DFT results

In the lab, PbHfO3 (Pbam) shows a volume of 14.12 Å³/atom (diffraction). When lead hafnate (P2_1/m, no. 11) is calculated with PET-MAD-S 1.6 (machine-learned potential), the volume is 15.0 Å³/atom.
We ran SG4 on HfTiPd4O12 (C2/m, no. 12) and found that its volume is 10.6 Å³/atom.
We ran DFT-PBEsol on Co4InO8 (F-43m) and found that its volume is 10.4 Å³/atom.
We ran DFT-HSE06 on AlGa3Sb2As2 (Amm2, no. 38) (remark: doubtful: two programs disagree under PBEsol) and found that its volume is 27.3 Å³/atom.
When Hf4AuGeC2 (Amm2, no. 38) is calculated with DFT-r2SCAN, the volume is 16.1 Å³/atom.
We ran OFR2 on Hg2PoTe (P4/mmm, no. 123) and found that its volume is 28.5 Å³/atom.
When Ag3AuO6 (P1) is calculated with DFT-HSE06, the volume is 12.9 Å³/atom.
We ran DFT-PBEsol on LaY5As3P3 (Cm, no. 8) and found that its volume is 23.6 Å³/atom.